Relaxed structures from a DFT study of Ni on Ga's site in Ga2O3 (R-3c)

They can include metastable forms and reference structures, such as a clean host or a free molecule. Learned potentials proposed many of the starting structures, and made any amorphous part.

A periodic cell (Ga31NiO48, charge -3, net moment 2 μB), relaxed in DD-RSH-CAM:
80
Lattice="-4.9855 -8.6352 0 -9.971 0 0 -4.9855 -2.8784 -8.9624" pbc="T T T"
Ga -14.955 -8.636 -8.673
Ga -9.958 -8.643 -8.659
Ga -12.473 -4.324 -8.66
Ga -7.476 -4.306 -8.66
O -8.932 -10.022 -7.879
O -14.178 -4.524 -7.874
O -6.796 -2.725 -7.875
O -14 -10.067 -7.847
O -11.696 -8.755 -7.839
O -16.669 -8.746 -7.842
O -14.196 -7.092 -7.842
O -9.209 -7.06 -7.84
O -11.481 -5.767 -7.846
O -6.507 -5.757 -7.846
O -9.219 -4.443 -7.84
O -11.705 -2.758 -7.84
Ga -12.468 -7.202 -7.014
Ga -7.468 -7.199 -7.014
Ga -9.971 -2.87 -7.014
Ni -4.984 -2.88 -6.997
Ga -17.48 -10.087 -6.444
Ga -12.436 -10.097 -6.443
Ga -9.968 -5.758 -6.433
Ga -14.947 -5.727 -6.444
O -15.719 -10.207 -5.607
O -10.742 -10.175 -5.562
O -13.215 -8.519 -5.608
O -8.233 -8.506 -5.602
O -15.926 -7.188 -5.602
O -10.945 -7.192 -5.595
O -13.213 -5.893 -5.602
O -8.233 -5.889 -5.602
O -10.725 -4.196 -5.602
O -5.758 -4.225 -5.562
O -13.405 -2.879 -5.559
O -8.457 -2.879 -5.597
Ga -14.954 -8.637 -4.79
Ga -9.97 -8.634 -4.771
Ga -12.458 -4.32 -4.772
Ga -7.478 -4.322 -4.77
Ga -12.465 -7.197 -4.192
Ga -7.474 -7.199 -4.192
Ga -9.968 -2.876 -4.192
Ga -4.984 -2.88 -4.239
O -11.491 -8.629 -3.351
O -6.497 -8.638 -3.369
O -14.196 -7.324 -3.363
O -9.214 -7.32 -3.365
O -11.703 -5.625 -3.365
O -8.992 -4.325 -3.37
O -4.004 -4.316 -3.363
O -6.716 -3.01 -3.357
O -9.214 -1.309 -3.363
O -4.234 -1.31 -3.359
O -6.725 -5.637 -3.345
O -11.693 -3.004 -3.345
Ga -9.969 -5.758 -2.531
Ga -4.976 -5.753 -2.535
Ga -7.476 -1.449 -2.534
Ga -2.499 -1.436 -2.535
Ga -14.954 -8.637 -1.943
Ga -9.98 -8.639 -1.95
Ga -12.457 -4.309 -1.95
Ga -7.469 -4.329 -1.949
O -13.215 -8.772 -1.125
O -8.245 -8.767 -1.142
O -10.739 -7.07 -1.124
O -5.737 -7.068 -1.125
O -8.449 -5.768 -1.118
O -13.432 -5.744 -1.137
O -5.734 -4.451 -1.118
O -10.715 -4.441 -1.123
O -8.227 -2.767 -1.143
O -3.25 -2.75 -1.119
O -10.95 -1.438 -1.119
O -5.965 -1.443 -1.113
Ga -12.477 -7.19 -0.284
Ga -7.473 -7.216 -0.284
Ga -9.954 -2.87 -0.284
Ga -4.983 -2.881 -0.294

A periodic cell (Ga31NiO48, charge +3, net moment 4 μB), relaxed in DD-RSH-CAM with forces of up to 0.16 eV/Å left:
80
Lattice="-4.9855 -8.6352 0 -9.971 0 0 -4.9855 -2.8784 -8.9624" pbc="T T T"
Ga -14.956 -8.633 -8.668
Ga -10.074 -8.575 -8.738
Ga -7.501 -4.443 -8.742
Ga -12.364 -4.264 -8.741
O -13.946 -10.068 -7.871
O -16.715 -8.81 -7.864
O -9.242 -7.087 -7.861
O -14.219 -7.018 -7.871
O -6.464 -5.799 -7.85
O -11.486 -5.721 -7.865
O -9.203 -4.469 -7.869
O -11.76 -8.762 -7.835
O -6.689 -2.905 -7.825
O -11.696 -2.705 -7.831
O -9.24 -10.126 -7.696
O -14.129 -4.228 -7.694
Ga -7.518 -7.241 -7.035
Ga -12.468 -7.132 -7.032
Ga -9.915 -2.901 -7.029
Ni -5.015 -2.872 -6.717
Ga -17.322 -10.122 -6.353
Ga -12.51 -9.938 -6.395
Ga -15.029 -5.851 -6.405
Ga -9.961 -5.757 -6.428
O -8.257 -8.577 -5.682
O -13.256 -5.836 -5.672
O -8.362 -2.871 -5.713
O -15.623 -10.215 -5.574
O -10.756 -10.237 -5.606
O -13.251 -8.437 -5.583
O -15.969 -7.25 -5.588
O -10.963 -7.194 -5.621
O -8.214 -5.901 -5.625
O -10.696 -4.176 -5.61
O -5.693 -4.174 -5.612
O -13.388 -2.849 -5.516
Ga -9.954 -8.616 -4.791
Ga -12.436 -4.333 -4.784
Ga -7.488 -4.308 -4.791
Ga -14.951 -8.631 -4.713
Ga -12.459 -7.201 -4.193
Ga -7.462 -7.183 -4.195
Ga -9.985 -2.872 -4.176
Ga -4.95 -2.885 -4.062
O -11.478 -8.644 -3.387
O -9.194 -7.331 -3.403
O -11.717 -5.634 -3.388
O -6.707 -5.617 -3.388
O -8.977 -4.294 -3.393
O -6.714 -3.011 -3.36
O -4.223 -1.297 -3.357
O -6.489 -8.637 -3.344
O -14.197 -7.325 -3.332
O -3.995 -4.34 -3.338
O -11.691 -3.005 -3.335
O -9.199 -1.307 -3.337
Ga -9.961 -5.761 -2.587
Ga -4.994 -5.768 -2.563
Ga -7.465 -1.437 -2.575
Ga -2.481 -1.438 -2.566
Ga -9.937 -8.653 -1.981
Ga -12.496 -4.35 -1.968
Ga -7.481 -4.284 -1.972
Ga -14.949 -8.635 -1.912
O -10.658 -7.082 -1.163
O -8.478 -5.705 -1.16
O -10.764 -4.517 -1.156
O -5.963 -1.436 -1.151
O -8.208 -8.784 -1.124
O -13.473 -5.796 -1.08
O -5.754 -4.447 -1.143
O -3.254 -2.77 -1.142
O -8.249 -2.712 -1.095
O -13.233 -8.71 -1.026
O -5.784 -7.108 -1.039
O -10.892 -1.45 -1.034
Ga -12.34 -7.157 -0.38
Ga -7.575 -7.148 -0.378
Ga -10 -3.004 -0.403
Ga -4.992 -2.881 -0.293

A periodic cell (Ga31NiO48, charge +3, net moment 6 μB), relaxed in DD-RSH-CAM with forces of up to 0.13 eV/Å left:
80
Lattice="-4.9855 -8.6352 0 -9.971 0 0 -4.9855 -2.8784 -8.9624" pbc="T T T"
Ga -14.951 -8.636 -8.666
Ga -10.076 -8.559 -8.741
Ga -7.491 -4.453 -8.739
Ga -12.343 -4.263 -8.746
O -13.93 -10.071 -7.867
O -16.708 -8.803 -7.865
O -9.243 -7.077 -7.862
O -14.226 -7.027 -7.862
O -11.477 -5.722 -7.866
O -9.19 -4.466 -7.866
O -9.205 -10.066 -7.774
O -11.761 -8.756 -7.834
O -6.47 -5.805 -7.835
O -14.097 -4.276 -7.777
O -6.617 -2.921 -7.818
O -11.682 -2.702 -7.829
Ga -7.527 -7.245 -7.032
Ga -12.473 -7.126 -7.036
Ga -9.903 -2.9 -7.028
Ni -4.974 -2.886 -6.734
Ga -17.3 -10.109 -6.369
Ga -12.505 -9.923 -6.375
Ga -15.056 -5.874 -6.378
Ga -9.965 -5.757 -6.425
O -8.265 -8.589 -5.692
O -13.268 -5.822 -5.69
O -8.357 -2.869 -5.711
O -15.618 -10.218 -5.571
O -10.762 -10.201 -5.586
O -13.261 -8.427 -5.573
O -15.986 -7.273 -5.574
O -10.975 -7.186 -5.619
O -8.226 -5.913 -5.616
O -10.703 -4.174 -5.612
O -5.716 -4.228 -5.576
O -13.419 -2.847 -5.564
Ga -9.969 -8.618 -4.791
Ga -12.443 -4.335 -4.788
Ga -7.491 -4.323 -4.791
Ga -14.956 -8.638 -4.701
Ga -12.462 -7.204 -4.186
Ga -7.47 -7.188 -4.183
Ga -9.986 -2.877 -4.173
Ga -4.972 -2.884 -4.053
O -11.487 -8.638 -3.366
O -9.203 -7.338 -3.401
O -11.722 -5.63 -3.394
O -6.72 -5.629 -3.36
O -8.982 -4.301 -3.397
O -11.705 -3.001 -3.352
O -6.723 -3.011 -3.361
O -4.224 -1.301 -3.355
O -6.495 -8.642 -3.336
O -14.202 -7.322 -3.331
O -3.994 -4.332 -3.349
O -9.206 -1.31 -3.333
Ga -9.967 -5.76 -2.584
Ga -4.992 -5.762 -2.562
Ga -7.47 -1.44 -2.572
Ga -2.489 -1.439 -2.562
Ga -9.939 -8.648 -1.978
Ga -12.491 -4.342 -1.974
Ga -7.484 -4.288 -1.973
Ga -14.951 -8.635 -1.909
O -10.661 -7.076 -1.159
O -8.485 -5.703 -1.155
O -10.76 -4.505 -1.158
O -5.954 -1.435 -1.151
O -8.204 -8.782 -1.113
O -13.469 -5.781 -1.097
O -5.753 -4.441 -1.146
O -3.25 -2.768 -1.143
O -8.239 -2.719 -1.103
O -13.233 -8.707 -1.024
O -5.786 -7.11 -1.033
O -10.887 -1.455 -1.028
Ga -12.35 -7.144 -0.381
Ga -7.574 -7.139 -0.378
Ga -9.981 -3 -0.387
Ga -4.986 -2.879 -0.294

A periodic cell (Ga31NiO48, charge +2, net moment 5 μB), relaxed in DD-RSH-CAM:
80
Lattice="-4.9855 -8.6352 0 -9.971 0 0 -4.9855 -2.8784 -8.9624" pbc="T T T"
Ga -14.951 -8.642 -8.662
Ga -10.084 -8.571 -8.726
Ga -7.481 -4.465 -8.725
Ga -12.337 -4.261 -8.726
O -13.934 -10.072 -7.852
O -9.14 -10.054 -7.881
O -16.697 -8.805 -7.853
O -9.244 -7.082 -7.854
O -14.223 -7.043 -7.851
O -11.47 -5.732 -7.855
O -9.187 -4.476 -7.853
O -14.095 -4.333 -7.89
O -6.666 -2.901 -7.894
O -11.765 -8.755 -7.806
O -6.474 -5.826 -7.808
O -11.661 -2.707 -7.809
Ga -7.532 -7.264 -7.021
Ga -12.483 -7.123 -7.021
Ga -9.887 -2.903 -7.019
Ni -4.983 -2.886 -6.83
Ga -9.966 -5.765 -6.414
Ga -17.303 -10.149 -6.339
Ga -12.476 -9.922 -6.336
Ga -15.082 -5.859 -6.338
O -8.266 -8.603 -5.702
O -13.274 -5.824 -5.699
O -8.363 -2.871 -5.7
O -10.977 -7.185 -5.598
O -8.231 -5.929 -5.599
O -5.745 -4.262 -5.55
O -10.695 -4.182 -5.599
O -15.614 -10.22 -5.548
O -10.776 -10.173 -5.549
O -13.26 -8.429 -5.546
O -15.988 -7.283 -5.546
O -13.382 -2.861 -5.547
Ga -9.966 -8.632 -4.795
Ga -12.451 -4.332 -4.794
Ga -7.483 -4.329 -4.794
Ga -14.954 -8.643 -4.675
Ga -12.456 -7.214 -4.165
Ga -7.467 -7.192 -4.165
Ga -9.98 -2.884 -4.164
Ga -4.98 -2.886 -4.161
O -9.206 -7.34 -3.397
O -11.715 -5.631 -3.396
O -8.98 -4.317 -3.397
O -3.995 -4.318 -3.354
O -6.713 -3.023 -3.354
O -4.235 -1.315 -3.355
O -6.497 -8.651 -3.32
O -11.492 -8.636 -3.331
O -14.202 -7.322 -3.319
O -6.718 -5.648 -3.331
O -11.69 -3.004 -3.328
O -9.202 -1.315 -3.318
Ga -9.967 -5.764 -2.563
Ga -4.974 -5.745 -2.563
Ga -7.462 -1.462 -2.564
Ga -2.509 -1.448 -2.563
Ga -9.95 -8.653 -1.979
Ga -12.476 -4.335 -1.977
Ga -7.474 -4.307 -1.977
Ga -14.952 -8.642 -1.878
O -8.224 -8.791 -1.125
O -10.679 -7.077 -1.146
O -13.457 -5.764 -1.121
O -8.476 -5.728 -1.143
O -10.744 -4.493 -1.146
O -5.749 -4.452 -1.13
O -3.245 -2.772 -1.129
O -8.221 -2.744 -1.123
O -5.952 -1.44 -1.13
O -13.229 -8.711 -1.018
O -5.786 -7.119 -1.018
O -10.888 -1.465 -1.018
Ga -7.572 -7.176 -0.346
Ga -12.38 -7.133 -0.348
Ga -9.946 -2.986 -0.348
Ga -4.982 -2.887 -0.286

A periodic cell (Ga31NiO48, charge +3, net moment 6 μB), relaxed in HSE06 with forces of up to 0.13 eV/Å left:
80
Lattice="-4.9855 -8.6352 0 -9.971 0 0 -4.9855 -2.8784 -8.9624" pbc="T T T"
Ga -14.949 -8.631 -8.666
Ga -10.059 -8.576 -8.724
Ga -7.49 -4.438 -8.722
Ga -12.347 -4.268 -8.723
O -13.93 -10.07 -7.866
O -16.7 -8.797 -7.863
O -9.238 -7.077 -7.858
O -14.219 -7.022 -7.861
O -11.471 -5.729 -7.862
O -9.193 -4.465 -7.861
O -9.158 -10.069 -7.781
O -11.753 -8.762 -7.834
O -6.468 -5.799 -7.832
O -14.101 -4.273 -7.796
O -6.629 -2.899 -7.804
O -11.678 -2.702 -7.834
Ga -7.522 -7.24 -7.037
Ga -12.468 -7.133 -7.042
Ga -9.909 -2.896 -7.038
Ni -5.017 -2.905 -6.787
Ga -17.321 -10.113 -6.387
Ga -12.498 -9.928 -6.381
Ga -15.054 -5.867 -6.371
Ga -9.967 -5.758 -6.418
O -8.269 -8.587 -5.696
O -13.262 -5.814 -5.703
O -8.354 -2.874 -5.717
O -15.629 -10.218 -5.577
O -10.762 -10.202 -5.58
O -13.259 -8.428 -5.574
O -15.983 -7.273 -5.573
O -10.973 -7.189 -5.613
O -8.228 -5.916 -5.613
O -10.705 -4.172 -5.612
O -5.725 -4.248 -5.56
O -13.436 -2.853 -5.583
Ga -9.962 -8.616 -4.791
Ga -12.447 -4.332 -4.792
Ga -7.493 -4.328 -4.792
Ga -14.957 -8.641 -4.707
Ga -12.457 -7.209 -4.177
Ga -7.466 -7.186 -4.175
Ga -9.991 -2.877 -4.17
Ga -4.979 -2.885 -4.074
O -11.487 -8.642 -3.361
O -9.2 -7.336 -3.395
O -11.72 -5.631 -3.395
O -6.719 -5.631 -3.353
O -8.985 -4.3 -3.396
O -3.995 -4.329 -3.358
O -11.71 -3 -3.357
O -6.726 -3.012 -3.366
O -4.226 -1.303 -3.363
O -6.498 -8.642 -3.334
O -14.197 -7.322 -3.332
O -9.207 -1.314 -3.332
Ga -9.968 -5.758 -2.585
Ga -4.988 -5.759 -2.562
Ga -7.471 -1.444 -2.567
Ga -2.495 -1.44 -2.562
Ga -9.942 -8.647 -1.969
Ga -12.487 -4.338 -1.967
Ga -7.48 -4.29 -1.967
Ga -14.955 -8.633 -1.904
O -10.667 -7.073 -1.157
O -8.482 -5.706 -1.153
O -10.755 -4.494 -1.157
O -8.207 -8.782 -1.11
O -13.464 -5.779 -1.103
O -5.748 -4.446 -1.143
O -3.248 -2.765 -1.141
O -8.235 -2.718 -1.105
O -5.954 -1.435 -1.147
O -13.242 -8.71 -1.018
O -5.781 -7.11 -1.037
O -10.892 -1.445 -1.026
Ga -12.361 -7.143 -0.373
Ga -7.566 -7.146 -0.376
Ga -9.973 -2.982 -0.377
Ga -4.984 -2.883 -0.301

A periodic cell (Ga31NiO48, charge +3, net moment 4 μB), relaxed in HSE06 with forces of up to 0.11 eV/Å left:
80
Lattice="-4.9855 -8.6352 0 -9.971 0 0 -4.9855 -2.8784 -8.9624" pbc="T T T"
Ga -14.945 -8.628 -8.671
Ga -10.055 -8.566 -8.723
Ga -7.471 -4.422 -8.714
Ga -12.359 -4.258 -8.713
O -13.918 -10.075 -7.873
O -16.69 -8.786 -7.87
O -9.238 -7.066 -7.864
O -14.223 -7.019 -7.861
O -11.477 -5.722 -7.86
O -9.177 -4.46 -7.859
O -9.109 -10.035 -7.81
O -11.751 -8.762 -7.837
O -6.469 -5.793 -7.827
O -14.138 -4.222 -7.757
O -11.667 -2.701 -7.836
O -6.527 -2.903 -7.723
Ga -7.523 -7.233 -7.039
Ga -12.474 -7.135 -7.04
Ga -9.9 -2.898 -7.034
Ni -4.965 -2.873 -6.778
Ga -17.313 -10.105 -6.412
Ga -12.489 -9.955 -6.39
Ga -15.065 -5.851 -6.353
Ga -9.972 -5.763 -6.418
O -8.275 -8.599 -5.718
O -13.269 -5.819 -5.707
O -8.368 -2.877 -5.705
O -15.635 -10.221 -5.583
O -10.739 -10.248 -5.608
O -13.251 -8.446 -5.579
O -15.989 -7.277 -5.571
O -10.972 -7.204 -5.613
O -8.235 -5.924 -5.606
O -10.719 -4.179 -5.614
O -13.474 -2.844 -5.629
O -5.731 -4.259 -5.522
Ga -9.954 -8.635 -4.798
Ga -12.461 -4.349 -4.796
Ga -7.501 -4.329 -4.791
Ga -14.955 -8.648 -4.714
Ga -12.454 -7.226 -4.176
Ga -7.463 -7.185 -4.168
Ga -9.998 -2.882 -4.174
Ga -5.005 -2.901 -4.085
O -11.483 -8.66 -3.375
O -9.2 -7.347 -3.393
O -11.723 -5.642 -3.398
O -8.994 -4.303 -3.394
O -3.993 -4.327 -3.369
O -11.73 -3.003 -3.386
O -6.743 -3.011 -3.351
O -4.231 -1.314 -3.368
O -6.502 -8.647 -3.333
O -14.2 -7.326 -3.335
O -6.725 -5.636 -3.337
O -9.216 -1.317 -3.332
Ga -9.974 -5.761 -2.59
Ga -4.986 -5.756 -2.565
Ga -7.48 -1.444 -2.557
Ga -2.501 -1.445 -2.561
Ga -9.942 -8.65 -1.967
Ga -12.488 -4.333 -1.972
Ga -7.483 -4.285 -1.961
Ga -14.959 -8.637 -1.903
O -10.673 -7.073 -1.162
O -8.489 -5.697 -1.151
O -10.759 -4.489 -1.164
O -8.196 -8.775 -1.093
O -13.467 -5.768 -1.117
O -5.747 -4.439 -1.144
O -3.242 -2.756 -1.145
O -8.24 -2.71 -1.088
O -5.956 -1.43 -1.141
O -13.242 -8.706 -1.021
O -5.777 -7.112 -1.027
O -10.897 -1.452 -1.029
Ga -12.372 -7.135 -0.375
Ga -7.562 -7.124 -0.384
Ga -9.982 -2.983 -0.366
Ga -4.979 -2.873 -0.302

A periodic cell (Ga31NiO48, charge +2, net moment 5 μB), relaxed in HSE06 with forces of up to 0.14 eV/Å left:
80
Lattice="-4.9855 -8.6352 0 -9.971 0 0 -4.9855 -2.8784 -8.9624" pbc="T T T"
Ga -14.969 -8.658 -8.662
Ga -7.492 -4.434 -8.712
Ga -12.343 -4.292 -8.733
Ga -9.993 -8.667 -8.642
O -13.929 -10.078 -7.855
O -14.218 -7.043 -7.86
O -11.469 -5.749 -7.858
O -6.604 -2.888 -7.855
O -9.007 -10.091 -7.793
O -16.692 -8.779 -7.833
O -11.736 -8.78 -7.819
O -9.227 -7.088 -7.841
O -6.464 -5.796 -7.829
O -9.192 -4.468 -7.846
O -14.098 -4.303 -7.797
O -11.671 -2.737 -7.84
Ga -7.507 -7.225 -7.011
Ga -12.469 -7.149 -7.038
Ga -9.928 -2.892 -7.029
Ni -4.929 -2.814 -6.859
Ga -17.399 -10.078 -6.411
Ga -12.492 -9.942 -6.364
Ga -15.043 -5.828 -6.372
Ga -9.962 -5.758 -6.415
O -13.257 -5.812 -5.702
O -8.376 -2.867 -5.696
O -15.672 -10.216 -5.591
O -10.759 -10.196 -5.591
O -8.238 -8.525 -5.597
O -13.262 -8.433 -5.572
O -15.964 -7.241 -5.566
O -10.973 -7.187 -5.605
O -8.224 -5.894 -5.605
O -10.707 -4.181 -5.601
O -5.724 -4.196 -5.604
O -13.415 -2.846 -5.544
Ga -9.969 -8.618 -4.777
Ga -12.451 -4.327 -4.786
Ga -7.481 -4.314 -4.79
Ga -14.975 -8.649 -4.723
Ga -12.467 -7.214 -4.165
Ga -7.481 -7.2 -4.171
Ga -9.993 -2.884 -4.18
Ga -4.974 -2.886 -4.114
O -11.486 -8.648 -3.366
O -9.214 -7.332 -3.36
O -11.725 -5.635 -3.39
O -6.72 -5.638 -3.351
O -8.99 -4.308 -3.387
O -4.007 -4.335 -3.352
O -6.722 -3.015 -3.368
O -9.214 -1.325 -3.355
O -6.495 -8.649 -3.319
O -14.204 -7.324 -3.331
O -11.706 -3.008 -3.342
O -4.234 -1.308 -3.349
Ga -9.977 -5.762 -2.565
Ga -7.481 -1.445 -2.561
Ga -2.504 -1.448 -2.562
Ga -4.993 -5.765 -2.523
Ga -12.491 -4.355 -1.962
Ga -7.473 -4.312 -1.963
Ga -14.953 -8.645 -1.909
Ga -9.959 -8.646 -1.943
O -10.758 -4.505 -1.151
O -13.212 -8.774 -1.097
O -8.211 -8.789 -1.102
O -10.716 -7.087 -1.121
O -13.463 -5.788 -1.103
O -8.484 -5.727 -1.141
O -5.751 -4.483 -1.119
O -8.234 -2.751 -1.106
O -3.244 -2.778 -1.128
O -5.941 -1.468 -1.141
O -5.774 -7.126 -1.034
O -10.885 -1.462 -1.026
Ga -7.552 -7.154 -0.354
Ga -9.97 -3 -0.365
Ga -12.444 -7.196 -0.299
Ga -4.981 -2.929 -0.294

A periodic cell (Ga31NiO48, charge +2, net moment 1 μB), relaxed in HSE06 with forces of up to 0.13 eV/Å left:
80
Lattice="-4.9855 -8.6352 0 -9.971 0 0 -4.9855 -2.8784 -8.9624" pbc="T T T"
Ga -14.977 -8.627 -8.673
Ga -7.503 -4.436 -8.739
Ga -9.981 -8.689 -8.623
Ga -12.465 -4.296 -8.646
O -13.923 -10.079 -7.872
O -16.71 -8.778 -7.852
O -14.193 -7.046 -7.858
O -6.484 -5.781 -7.851
O -9.188 -4.463 -7.851
O -9.031 -10.172 -7.75
O -11.729 -8.798 -7.822
O -9.225 -7.097 -7.837
O -11.48 -5.748 -7.841
O -6.483 -2.916 -7.773
O -11.681 -2.739 -7.843
O -14.185 -4.364 -7.728
Ga -12.451 -7.17 -7.017
Ga -7.484 -7.203 -7.013
Ga -9.934 -2.89 -7.042
Ni -4.921 -2.906 -6.801
Ga -17.411 -10.066 -6.448
Ga -12.477 -9.969 -6.386
Ga -14.941 -5.782 -6.444
Ga -9.96 -5.765 -6.42
O -8.367 -2.874 -5.712
O -10.694 -10.256 -5.646
O -15.684 -10.213 -5.608
O -13.239 -8.474 -5.578
O -8.213 -8.517 -5.599
O -15.929 -7.192 -5.599
O -10.941 -7.212 -5.605
O -13.212 -5.899 -5.594
O -8.218 -5.879 -5.605
O -10.714 -4.184 -5.605
O -5.679 -4.156 -5.619
O -13.481 -2.871 -5.618
Ga -14.973 -8.63 -4.75
Ga -9.931 -8.615 -4.772
Ga -12.448 -4.364 -4.772
Ga -7.501 -4.301 -4.779
Ga -12.47 -7.212 -4.169
Ga -7.465 -7.181 -4.187
Ga -10.009 -2.87 -4.183
Ga -4.984 -2.885 -4.068
O -11.472 -8.662 -3.39
O -9.196 -7.327 -3.352
O -11.718 -5.638 -3.355
O -6.711 -5.607 -3.374
O -8.995 -4.291 -3.39
O -4.005 -4.338 -3.353
O -11.743 -3.011 -3.394
O -6.734 -3 -3.365
O -9.218 -1.322 -3.368
O -4.221 -1.305 -3.36
O -6.497 -8.629 -3.347
O -14.208 -7.33 -3.32
Ga -9.971 -5.752 -2.566
Ga -2.482 -1.44 -2.562
Ga -4.993 -5.764 -2.52
Ga -7.491 -1.427 -2.523
Ga -7.48 -4.287 -1.951
Ga -9.968 -8.65 -1.933
Ga -14.962 -8.643 -1.923
Ga -12.484 -4.352 -1.933
O -8.49 -5.706 -1.153
O -13.223 -8.774 -1.11
O -8.213 -8.776 -1.081
O -10.711 -7.076 -1.126
O -13.472 -5.801 -1.081
O -10.747 -4.463 -1.135
O -5.761 -4.484 -1.116
O -3.277 -2.779 -1.142
O -8.249 -2.734 -1.094
O -10.955 -1.462 -1.113
O -5.968 -1.451 -1.121
O -5.785 -7.129 -1.028
Ga -7.565 -7.124 -0.379
Ga -12.435 -7.222 -0.321
Ga -9.982 -2.911 -0.323
Ga -5.017 -2.912 -0.291

A periodic cell (Ga31NiO48, charge +1), relaxed in HSE06 with forces of up to 0.18 eV/Å left:
80
Lattice="-4.9855 -8.6352 0 -9.971 0 0 -4.9855 -2.8784 -8.9624" pbc="T T T"
Ga -14.955 -8.636 -8.673
Ga -12.467 -4.306 -8.651
Ga -9.973 -8.672 -8.646
Ga -7.448 -4.316 -8.644
O -13.953 -10.088 -7.855
O -16.708 -8.777 -7.856
O -14.194 -7.045 -7.855
O -9.056 -10.16 -7.77
O -11.711 -8.772 -7.844
O -9.219 -7.088 -7.84
O -11.488 -5.754 -7.839
O -6.487 -5.769 -7.84
O -14.219 -4.371 -7.775
O -9.193 -4.45 -7.836
O -6.619 -2.776 -7.772
O -11.702 -2.743 -7.845
Ga -12.456 -7.198 -7.017
Ga -7.483 -7.2 -7.022
Ga -9.965 -2.888 -7.021
Ni -4.983 -2.892 -6.836
Ga -17.444 -10.075 -6.446
Ga -12.465 -10.081 -6.447
Ga -14.952 -5.774 -6.436
Ga -9.969 -5.761 -6.425
O -10.7 -10.255 -5.63
O -15.718 -10.212 -5.61
O -13.215 -8.523 -5.606
O -8.226 -8.519 -5.605
O -15.928 -7.202 -5.603
O -10.941 -7.211 -5.601
O -13.223 -5.901 -5.605
O -8.226 -5.887 -5.605
O -10.739 -4.199 -5.603
O -5.714 -4.156 -5.63
O -13.493 -2.884 -5.63
O -8.456 -2.878 -5.607
Ga -14.951 -8.648 -4.772
Ga -9.937 -8.62 -4.768
Ga -12.462 -4.36 -4.769
Ga -7.506 -4.31 -4.772
Ga -12.459 -7.223 -4.182
Ga -7.458 -7.195 -4.185
Ga -9.984 -2.879 -4.188
Ga -4.981 -2.883 -4.096
O -11.465 -8.666 -3.386
O -6.495 -8.639 -3.354
O -14.191 -7.331 -3.353
O -9.193 -7.331 -3.356
O -11.713 -5.647 -3.353
O -6.707 -5.609 -3.388
O -8.994 -4.311 -3.359
O -4.005 -4.337 -3.362
O -11.728 -3.016 -3.386
O -6.726 -3.005 -3.361
O -9.216 -1.319 -3.358
O -4.212 -1.313 -3.355
Ga -9.965 -5.764 -2.549
Ga -4.989 -5.774 -2.526
Ga -7.484 -1.437 -2.529
Ga -2.474 -1.45 -2.525
Ga -9.952 -8.65 -1.929
Ga -14.955 -8.641 -1.936
Ga -12.47 -4.337 -1.929
Ga -7.476 -4.309 -1.932
O -13.214 -8.769 -1.121
O -8.21 -8.77 -1.089
O -10.711 -7.081 -1.127
O -5.745 -7.076 -1.116
O -13.447 -5.787 -1.089
O -8.456 -5.749 -1.128
O -10.731 -4.463 -1.125
O -5.74 -4.456 -1.123
O -3.245 -2.764 -1.122
O -8.245 -2.74 -1.098
O -10.947 -1.449 -1.117
O -5.958 -1.445 -1.115
Ga -12.436 -7.22 -0.319
Ga -7.477 -7.176 -0.318
Ga -9.987 -2.889 -0.312
Ga -4.978 -2.891 -0.29

A periodic cell (Ga31NiO48, net moment 3 μB), relaxed in HSE06:
80
Lattice="-4.9855 -8.6352 0 -9.971 0 0 -4.9855 -2.8784 -8.9624" pbc="T T T"
Ga -14.953 -8.635 -8.669
Ga -9.969 -8.639 -8.661
Ga -12.465 -4.315 -8.661
Ga -7.474 -4.32 -8.662
O -13.974 -10.075 -7.844
O -8.991 -10.074 -7.839
O -16.689 -8.763 -7.846
O -11.705 -8.761 -7.844
O -14.198 -7.065 -7.844
O -9.213 -7.066 -7.842
O -11.482 -5.757 -7.844
O -6.497 -5.76 -7.846
O -14.195 -4.445 -7.839
O -9.211 -4.445 -7.843
O -6.72 -2.751 -7.843
O -11.704 -2.748 -7.844
Ga -12.462 -7.197 -7.019
Ga -7.474 -7.199 -7.019
Ga -9.968 -2.877 -7.018
Ni -4.984 -2.88 -6.993
Ga -17.455 -10.081 -6.432
Ga -12.455 -10.079 -6.432
Ga -14.954 -5.75 -6.433
Ga -9.967 -5.758 -6.428
O -15.714 -10.206 -5.604
O -10.725 -10.203 -5.601
O -13.219 -8.512 -5.604
O -8.233 -8.511 -5.605
O -15.932 -7.195 -5.605
O -10.948 -7.197 -5.603
O -13.218 -5.889 -5.604
O -8.232 -5.888 -5.604
O -10.727 -4.193 -5.603
O -5.743 -4.193 -5.6
O -13.44 -2.883 -5.597
O -8.456 -2.878 -5.604
Ga -14.955 -8.636 -4.782
Ga -9.966 -8.633 -4.779
Ga -12.459 -4.326 -4.778
Ga -7.48 -4.317 -4.777
Ga -12.463 -7.2 -4.188
Ga -7.473 -7.196 -4.188
Ga -9.97 -2.877 -4.186
Ga -4.981 -2.88 -4.181
O -11.48 -8.638 -3.366
O -6.496 -8.636 -3.363
O -14.196 -7.324 -3.362
O -9.209 -7.323 -3.364
O -11.707 -5.63 -3.363
O -6.72 -5.626 -3.364
O -8.99 -4.317 -3.362
O -4.006 -4.321 -3.361
O -11.705 -3.007 -3.362
O -6.717 -3.005 -3.363
O -9.212 -1.31 -3.361
O -4.224 -1.311 -3.363
Ga -9.969 -5.759 -2.54
Ga -4.986 -5.76 -2.534
Ga -7.474 -1.44 -2.536
Ga -2.488 -1.44 -2.535
Ga -14.953 -8.637 -1.945
Ga -9.967 -8.638 -1.946
Ga -12.464 -4.32 -1.945
Ga -7.478 -4.318 -1.943
O -13.216 -8.766 -1.122
O -8.23 -8.766 -1.122
O -10.726 -7.072 -1.125
O -5.742 -7.07 -1.123
O -13.441 -5.761 -1.118
O -8.455 -5.759 -1.122
O -10.726 -4.451 -1.124
O -5.741 -4.449 -1.123
O -8.236 -2.752 -1.12
O -3.249 -2.754 -1.121
O -10.948 -1.442 -1.123
O -5.962 -1.441 -1.123
Ga -12.458 -7.199 -0.299
Ga -7.474 -7.197 -0.298
Ga -9.973 -2.881 -0.3
Ga -4.985 -2.88 -0.298
